{"compound": "ordered InP0.5As0.5", "space_group": "P-4m2", "system": "+2.25% (001) biaxial strain", "method": "DFT-PBEsol", "energy relative to the unstrained cell [meV/atom]": 5.875, "mean in-plane stress, positive in tension [GPa]": 1.663}
{"compound": "BaLu2Ti", "space_group": "P-6m2", "method": "DFT-PBE", "density of states within about 0.2 eV of the Fermi level [states/eV per atom]": 1.160, "mean Fermi velocity [10⁵ m/s]": 2.726}
{"compound": "ordered Cd0.5Zn0.5Se", "space_group": "R3m", "method": "DFT-PBEsol", "volume [Å³/atom]": 25}
{"compound": "Li2InFeO4", "space_group": "F222", "method": "DFT-PBE", "magnetic moment [μB/atom]": 0.0}
{"compound": "Mo4NbTi", "space_group": "P2/m", "system": "pressurized to 3 GPa", "method": "PET-OMAD-S (machine-learned potential)", "volume [Å³/atom]": 15}
{"compound": "β-GaS", "space_group": "P6_3/mmc", "system": "+1.5% (0001) biaxial strain", "method": "PBEsol+D3(BJ)", "volume [Å³/atom]": 21, "measured": "unstrained GaS (P63/mmc): volume = 21.57 Å³/atom (diffraction)"}
{"compound": "InGaAlN3", "space_group": "Cm", "system": "+1.5% biaxial strain in the (001) plane", "method": "HSE06@PBE", "theoretical band gap [eV]": 2.3}
{"compound": "InSc6N7", "space_group": "Immm", "system": "under uniaxial strain of -3% in the [010] direction", "method": "DFT-PBE", "volume [Å³/atom]": 12}
{"compound": "Ni5CoFe6", "space_group": "P4/mmm", "method": "DFT-PBEsol", "formation energy [eV/atom]": 0.0}
{"compound": "Ge2SbAsTe5", "space_group": "P3m1", "system": "+1.5% biaxial strain in the (0001) plane", "method": "rev-vdW-DF2", "strain normal to the (0001) plane [%]": -1.567}
{"compound": "W4S7Te", "space_group": "P3m1", "system": "+3% uniaxial strain along [11-20]", "method": "GFN1-xTB (tight binding)", "volume [Å³/atom]": 18}
{"compound": "SnPbCu2Te5", "space_group": "P3m1", "method": "rev-vdW-DF2", "formation energy [eV/atom]": -0.1}
{"compound": "A15 AuV3", "method": "DFT-PBE", "lowest optical phonon at the zone centre (negative if imaginary) [cm⁻¹]": 81.85}
{"compound": "ordered W0.375Mo0.625N", "space_group": "Cm", "system": "+2% (001) biaxial strain", "method": "PET-OMat-S (machine-learned potential)", "volume [Å³/atom]": 10}
{"compound": "CdPbCs2Br6", "space_group": "Pmm2", "system": "uniaxially strained by +2.4% along [010], zero transverse strain", "method": "DFT (LDA)", "theoretical smallest direct gap [eV]": 1.926}
{"compound": "AlScYN3", "space_group": "P3m1", "method": "DFT-PBEsol", "volume [Å³/atom]": 11}